With MACE-MPA-0 (machine-learned potential), we obtain for the (11-20) surface of rhombohedral AuGaTe2 [R3m] (6.7 Å slab) an E_surf of 0.10 J/m^2.
With HSE06@PBE, we obtain for the (10-10) surface of hexagonal cadmium telluride (15.8 Å slab) a conduction band minimum below the vacuum level of 3.81 eV. Experimentally, CdTe (zinc blende, F-43m) has an electron affinity of 4.3 eV.
With PBE+D3(BJ), we obtain for Br substituting for Se (site 4 of 4) in SnSSe [Cm] (1 in 8) a substitutional energy of -0.41 eV.
Calculations on the (100) surface of D022 Ni3V (5.2 Å slab) with PBEsol yield a work function φ of 4.74 eV.
Calculations on trigonal Br9Cs3P2 [P-3m1] with r2SCAN yield a harmonic average of the effective mass of holes over crystal directions of 1.056 m₀.
Calculations on the (11-20) surface of Cd2SSe [P3m1] (6.4 Å film) with PBE+D3(BJ) yield a conduction band minimum below the vacuum level of 4.11 eV.
Calculations on the (111) surface of cubic strontium fluoride (10.0 Å slab) with PBE0@PBE yield a calculated Eg^dir of 9.234 eV.
With PBE, we obtain for N substituting for O (next to 3 Mg and 1 Zn) in MgZnO2 [P3m1] (1 in 16) an a of 3.296 Å, a c-axis lattice parameter of 10.51 Å, a mean dopant-site bond length (CN = 4) of 2.014 Å and a volumetric strain based on volume per atom of 0.676 %.
Calculations on Ga_Zr in lanthanum zirconate pyrochlore (1/8 substitution) with PBEsol yield a net μ_spin per cell of 0.978 μ_B and a maximum site-projected spin moment of 0.145 μ_B.
With PBE, we obtain for orthorhombic AlN7Sc4Y2 [Imm2] a volume per atom of 12.1 Å³ per atom.
With MACE-MPA-0 (machine-learned potential), we obtain for neutral In_Ga (site 2 of 4) in monoclinic As5Ga4In [Cm] (30-atom supercell, elemental reference states) an energy of formation of 0.32 eV.
With revTPSS, we obtain for Ga_Sn in β-tin nitride (1/12 substitution) (remark: doubtful) a net μ_spin per cell of 0.320 μ_B and a maximum site-projected spin moment of 0.221 μ_B.
With PBEsol, we obtain for rhombohedral AlN4Sc3 [R-3m] an a of 3.100 Å and a c-axis lattice parameter of 30.20 Å.
Calculations on a sheet of SnPt2Se6 [C2/m] (2 layers) with PBE+D3(BJ) yield a conduction band minimum below the vacuum level of 4.66 eV.
Calculations on neutral P_Al in wurtzite aluminum phosphide [P63mc] (36-site supercell, μ_P at the P-rich limit) with LDA (remark: doubtful: it includes the strain energy of another functional's geometry) yield an energy of formation of 1.61 eV.
With PBEsol, we obtain for the (001) surface of orthorhombic MgNb2O5 [Cmcm] (14.7 Å slab) an E_surf of 0.71 J/m^2.
With PBE+rVV10L, we obtain for a (010)-cut slab of AgCa2Si (thickness ≈ 8 Å, indices referred to the ordered cell) an average DOS within approximately ±0.2 eV of the Fermi level of 0.602 states/eV per atom.
Calculations on neutral As_Al in tetragonal AlAs2B [P-4m2] (32-atom supercell, elemental reference states) with LAK (remark: doubtful: it includes the strain energy of another functional's geometry) yield an energy of formation of 2.94 eV.
Calculations on the (11-20) surface of trigonal BGaSb2 [P3m1] (4.0 Å slab) with PET-OMat-S (machine-learned potential) yield an E_surf of 0.37 J/m^2.
With PBE+D3(BJ), we obtain for neutral Vac_Se in trigonal S3SeZr2 [P3m1] (cell size N_atoms = 24) an average displacement of first-nearest-neighbor atoms away from the defect site of 0.053 Å and a displacement d_max of the most displaced host atom of 0.058 Å.
With revPBE, we obtain for the (100) surface of orthorhombic copper diselenide (CuSe2) [Pnnm] (12.7 Å slab) (remark: doubtful: it includes the strain energy of another functional's geometry) an E_surf of 0.34 J/m^2.
With RPBE, we obtain for Si_Ga (site 2 of 2) in rhombohedral AlGa2InO6 [R3] (1/8 substitution) (remark: doubtful: it includes the strain energy of another functional's geometry) a substitutional energy of -0.47 eV.
Calculations on the (010) surface of orthorhombic CHfN2Ti2 [Immm] (8.8 Å slab) with r2SCAN+rVV10 yield an average DOS within approximately ±0.2 eV of the Fermi level of 0.307 states/eV per atom.
With HSE06, we obtain for a two-dimensional crystal of 2H β-gallium selenide (layer number N = 1) a calculated energy gap of 2.95 eV. When GaSe (P63/mmc) is measured, the band gap is 3.5 eV (film, doped, 1 layer, 77 K, scanning tunnelling spectroscopy).
Calculations on Sb_S (site 1 of 5) in rhombohedral Cd2S5Zn3 [R3m] (6.67% Sb doping) with PBE yield an a of 3.983 Å, a c-axis lattice parameter of 50.15 Å, a mean dopant-site bond length (CN = 4) of 2.684 Å and a volumetric strain based on volume per atom of 2.301 %.
Calculations on the (100) surface of tetragonal BaGeMn [P4/nmm] (9.9 Å slab) with r2SCAN (remark: doubtful: this method may have relaxed the cell to another structure than the given one) yield a magnetic moment per atom of 0.74 Bohr magnetons per atom.
With PBEsol, we obtain for ZrCo2 [Fd-3m] an average DOS within approximately ±0.4 eV of the Fermi level of 1.238 states/eV per atom.
With PBE, we obtain for trigonal HfN3TiZr [P3m1] an a of 3.168 Å and a c-axis lattice parameter of 7.711 Å.
Calculations on the (110) surface of tetragonal AuCuTi2 [P4mm] (9.0 Å slab) with PBEsol yield an average DOS within approximately ±0.2 eV of the Fermi level of 0.846 states/eV per atom.
Calculations on a (11-20)-cut slab of CdHgS2 (approximately 8 Å thick) with PBE yield a calculated energy gap of 1.47 eV.
With PBE+D3(BJ), we obtain for the (100) surface of orthorhombic CLi2Sr2Te [Pmn21] (8.2 Å slab) (remark: doubtful: it includes the strain energy of another functional's geometry) an E_surf of 0.76 J/m^2.
Calculations on a neutral Ge vacancy in beta-Ge3N4 [P63/m] (42-atom cell, Ge-rich) with PBE yield an energy of formation of 8.76 eV.